C4H10N2 (P21/c): theory against experiment

Volume
- calculated, r²SCAN+rVV10: 7.35 Å³/atom
- expt.: 8.02 Å³/atom (293 K, diffraction)
- expt.: 7.78 Å³/atom (150 K, diffraction)